Benchmark for CuGaCr4S8 (F-43m)

Lattice constant a: calculated: DFT-PBE 9.976 Å | measured: 9.92 Å (A-site-ordered spinel (breathing pyrochlore), 300 K, synchrotron powder XRD); 9.907 Å (cubic breathing pyrochlore (A-site ordered spinel), 35 K, powder XRD)